Calculated properties

crystal	space group	case	method	volume per atom [Å³ per atom]	measured
delta-Ga$_2$O$_3$	-	-	CHGNet 0.3.0 (machine-learned potential)	10	Ga2O3 (C2/m): volume = 10.44 Å³/atom (273 K, diffraction)
calcite-type ZnCO$_3$	-	-	MACE-MPA-0 (machine-learned potential)	10	volume = 9.39 Å³/atom (diffraction)
HfNb$_3$N$_4$	Pmm2, #25	-	PBE	11	-
Mg2Cd2SSeTe2	Pmm2, orthorhombic	-	r2SCAN	30	-
Sn$_2$Si$_4$C$_3$Ge$_3$	P3m1, #156	-	LDA	17	-
HfPtSe$_4$	P2/m, #10	pressurized to 6 GPa	PET-OMAD-S+D3(BJ) (machine-learned potential)	19	-
Sr$_2$TiSnO$_6$	Pmm2, #25	-	r2SCAN	13	-
B2 MgAg	Pm-3m	+1.5% biaxial strain in the (111) plane	SevenNet-0 (machine-learned potential)	19	unstrained MgAg (Pm-3m): volume = 17.64 Å³/atom (diffraction)
Co$_3$Pt$_2$Cu$_3$Al$_8$	Pmm2, #25	-	SevenNet-0 (machine-learned potential)	13	-
B$_4$PN$_3$	P$\bar{4}$3m, #215	-	PBEsol	7	-
anatase TiO2	I41/amd	at 9 GPa	SevenNet-l3i5+D3(BJ) (machine-learned potential)	11	TiO2 (I41/amd) at ambient pressure: volume = 11.37 Å³/atom (298 K, diffraction)
Zn2SSe	P-4m2	-	PET-MAD-S 1.6 (machine-learned potential)	21	-